- tetragonal Fe$_2$BaAs$_2$ (I4/mmm, #139), -1.5% isotropic strain within the (110) plane: DFT (PBE) (remark: doubtful) lattice constant a 3.960 Å, unit cell dimension c 12.43 Å, calculated density 6.796 g/cm^3, ⟨d$_{NN}$⟩ 2.523 Å, d$_{min}$(As–first shell) 2.314 Å, longest As bond length in the first coordination shell 2.314 Å; vs measured: unstrained Fe2BaAs2 (I4/mmm): a = 3.963, c = 13.022 Å (powder XRD)